Simulation summary

With PBE, we obtain for InSc2AlN4 (P3m1) a calculated band-gap energy of 1.70 eV.
Calculations on an isolated sheet of GeBi2STe3 (uniaxial ΔL/L_0 = +1.5% along the in-plane direction orthogonal to a shortest lattice vector) with LDA (remark: doubtful: the gap is so narrow that the bands may be inverted) yield a direction-averaged hole mass m_h (harmonic mean) of 0.406 m_0.
Calculations on Sr2Eu2Zn3Si5 (P-6m2) with PBE+U yield a calculated gap between occupied and unoccupied bands at the sampled k-points (may overestimate the band gap, reported as 0 below 0.1 eV) of 0.00 eV.
With SevenNet-0 (machine-learned potential), we obtain for Co2ThGe2 (P4/nmm) a C44 of 32.91 GPa, a Poisson's ratio ν_H in the Hill approximation of 0.410, a polycrystalline longitudinal sound velocity of 4.227 km s⁻¹, a polycrystalline shear wave velocity of 1.654 km s⁻¹ and a θ_D from the mean sound velocity of 218.4 K.
Calculations on ZrRuN2 (R-3m) with HSE06@PBE yield a calculated band-gap energy of 1.66 eV.
With vdW-DF-cx, we obtain for AgCu (P3m1) a density of electronic states g(E) within roughly 0.2 eV on either side of the Fermi level of 0.276 states/eV per atom and a mean magnitude of the group velocity on the Fermi surface of 11.64 10⁵ m/s.
With LDA, we obtain for MoLaMgKO6 (F-43m) a conduction-band effective mass of 1.00 m_0.
In the lab, unstrained FeSe (P63/mmc) shows a volume of 17.06 Å³/atom (diffraction). With PET-OMat-S (machine-learned potential), we obtain for hexagonal FeSe (P63/mmc) (+1.5% biaxial strain in the (0001) plane) a volume per atom of 17.0 Å^3/atom.
Calculations on AgLiCuS2 (I-4m2) with PBEsol yield a density of 5.170 g/cm³, an average nearest-neighbor distance of 2.440 Å, a unit cell dimension a of 3.638 Å, a unit-cell edge length c of 11.77 Å and an average distance from the Cu site to its 8 nearest neighbors of 2.437 Å.
Calculations on NiNbSi4 (Amm2) (pressurized to 4 GPa) with PBE yield a unit cell dimension a of 3.853 Å, a b of 3.392 Å, a unit-cell edge length c of 12.33 Å, a density of 5.439 g/cm³, an average nearest-neighbor distance of 2.491 Å and an average distance from the Nb site to its 10 nearest neighbors of 2.691 Å.
Calculations on GeSi2O6 (C2) (+0.8% uniaxial strain parallel to [100]) with rigid-ion Morse (force field) yield a volume per atom of 13.8 Å^3/atom.
Calculations on GaNiPdCu (F-43m) with CHGNet 0.3.0 (machine-learned potential) yield a volume per atom of 13.0 Å^3/atom.
Calculations on Ni2Fe2Mn (I4mm) (-1% uniaxial strain parallel to [001]) with SevenNet-l3i5 (machine-learned potential) yield a volume per atom of 10.7 Å^3/atom.
When LaCrSb3 (Pbcm) is measured, the ordered moment is 1.61 μB (single crystal, for Cr, 2 K, SQUID magnetometry). Calculations on LaCrSb3 (Pbcm) with r2SCAN yield a density of electronic states g(E) within roughly 0.4 eV on either side of the Fermi level of 0.444 states/eV per atom, a spin polarization around the Fermi energy of 15.22 % and a max. atomic spin moment m_s of 3.224 μ_B.
Calculations on Al2GaYN4 (P-42m) (shear strain of +3.6% between the [110] and [001] directions) with PET-MAD-S 1.6 (machine-learned potential) yield an elastic strain energy of 4.802 meV atom⁻¹ and a shear stress of 3.365 GPa.
With PBEsol0, we obtain for Sc5InN6 (P2/m) a calculated band-gap energy of 2.21 eV.